AM05 run on half-Heusler PtScSb finished: computed E_gap = 0.7 eV
PBE+D3 run on BaSiO₂S (P4/mmm, no. 123) finished: V/N = 15 Å^3/atom
DFT-PBE run on PdLi₂H₄ (I4/mmm, no. 139), under biaxial strain of -1.5% in the (001) plane (remark: without LO-TO splitting) finished: ω_max(Γ) = 1898 cm⁻¹
DFT-r2SCAN run on In₃GaCd₂O₈ (R-3m, no. 166) finished: effective mass of electrons = 0.20 m₀
PBE0@PBE run on ordered W₀.₇₅Mo₀.₂₅O₃ (Amm2, no. 38) finished: computed E_gap = 2.6 eV
DFT-PBEsol run on TiO₂ (P6₂22, no. 180) finished: effective mass of electrons = 1.16 m₀; vs experiment: TiO2 (anatase, I41/amd): electron mass = 1 m_e (smallest effective mass, slightly oxygen-deficient)
DFT-r2SCAN run on PbSe, sheet, uniaxial strain of -1% in the sheet plane, transverse to the shortest primitive vector finished: effective mass of electrons = 0.14 m₀
TPSS run on AlGa₅P₆ (Cm, no. 8) (remark: doubtful: it includes the strain energy of another functional's geometry) finished: formation enthalpy = -0.4 eV/atom
revPBE run on Ga₂NP (P3m1, no. 156), under biaxial strain of +3% in the (0001) plane finished: electronic density of states at the Fermi level N(E_F) = 0.077 states/eV per atom
MACE-MPA-0 (machine-learned potential) run on RuSrO₂S (P4/mmm, no. 123) finished: G_Hill = 23.23 GPa, aggregate Young's modulus Y (VRH) = 64.38 GPa, C11 = 173.8 GPa, C12 = 164.0 GPa, C13 = 62.45 GPa, C33 = 77.83 GPa
DFT-PBE run on ordered FeGa₁.₅Al₁.₅ (P2/m, no. 10), under biaxial strain of +1% in the (001) plane finished: computed minimum vertical band gap = 0.627 eV
DFT-PBEsol run on In4AsSb3 (Amm2) (remark: without LO-TO splitting) finished: ω_max(Γ) = 193 cm⁻¹
DFT-PBE run on AlGaInP₃ (P3m1, no. 156), under biaxial strain of -1% in the (0001) plane finished: computed minimum vertical band gap = 1.247 eV
DFT-PBEsol run on Ga₂InScS₆ (R3, no. 146) finished: D_calc = 4.159 g/cm³, average nearest-neighbour interatomic distance = 2.432 angstrom, a-axis length = 6.298 angstrom, length of lattice vector c = 17.14 angstrom, mean distance d_avg of the 4 nearest atoms from the S site = 2.529 angstrom
DFT-r2SCAN run on ordered Hf₀.₂₅Zr₀.₇₅O₂ (C222, no. 21) finished: V/N = 14 Å^3/atom
GW (G0W0@PBE) run on tetragonal rutile SnO₂ finished: computed E_gap = 2.3 eV; vs experiment: band gap = 3.7 eV (rutile)
DFT-PBE run on Al₂InP₃ (P3m1, no. 156), +2% strain applied along the [1-100] axis finished: wavenumber of the lowest-lying optical phonon at the Brillouin zone centre (negative if imaginary) = 64.96 cm⁻¹, average electronic part of the relative permittivity = 8.993, zero-frequency electronic refractive index (directional average) = 2.999
DFT-PBE run on TiNa₂Cl₆ (Fm-3m, no. 225) (remark: doubtful) finished: effective mass of electrons = 2.11 m₀
DFT-PBE run on rhombohedral ScF₃ (R-3c, no. 167), with the lattice vectors of InF₃ (remark: without LO-TO splitting) finished: ω_max(Γ) = 610 cm⁻¹; vs experiment: unstrained ScF3 (Pm-3m): highest zone-centre phonon = 520 cm⁻¹ (powder, infrared absorption band)
SCAN run on CuW₃ (P2/m, no. 10), with the lattice vectors of W₃Ag finished: DOS within ~0.2 eV of E_F = 0.695 states/eV per atom
DFT (LDA) run on Y2GeSiO7 (Cm) finished: computed E_gap = 4.2 eV
LAK run on wurtzite CdSe (P6₃mc, no. 186) finished: computed E_gap = 1.3 eV; vs experiment: band gap = 1.74 eV (hexagonal)
CHGNet 0.3.0 (machine-learned potential) run on CsCl-type AlFe, under biaxial strain of +2% in the (001) plane, other dimensions fixed finished: E_strained − E_unstrained = 7.313 meV atom⁻¹, average in-plane stress (σ_xx + σ_yy)/2 (tensile > 0) = 5.667 GPa
DFT-PBE run on Sn₃PbO₈ (Cmmm, no. 65) finished: bulk modulus B = 154 GPa
DFT-PBEsol run on Pd2CuSn (P21/m) finished: mean distance d_avg of the 12 nearest atoms from the Pd site = 2.807 angstrom
PET-OMat-S (machine-learned potential) run on Sc3Al2N5 (R-3m), -4.5% biaxial strain in the (0001) plane finished: E_strained − E_unstrained = 74.11 meV atom⁻¹, average in-plane stress (σ_xx + σ_yy)/2 (tensile > 0) = -27.54 GPa
DFT-PBE run on AlCoO₃ (R-3, no. 148), P = 6 GPa finished: computed minimum vertical band gap = 1.383 eV
DFT-PBEsol run on MoZr₂N₃ (P-3m1, no. 164), -1.6% strain applied along the [0001] axis finished: V/N = 11 Å^3/atom
PBE0@PBE run on CaHCl, sheet finished: computed E_gap = 5.9 eV
optB86b-vdW run on ZnPbS₂ (P3m1, no. 156) finished: computed minimum vertical band gap = 1.469 eV
MACE-MPA-0 (machine-learned potential) run on ordered Sn₀.₂₅Ge₀.₇₅ (P6₃mc, no. 186), under biaxial strain of +1% in the (0001) plane finished: V/N = 27 Å^3/atom
DFT-PBE run on BAs, sheet finished: ionization energy = 4.9 eV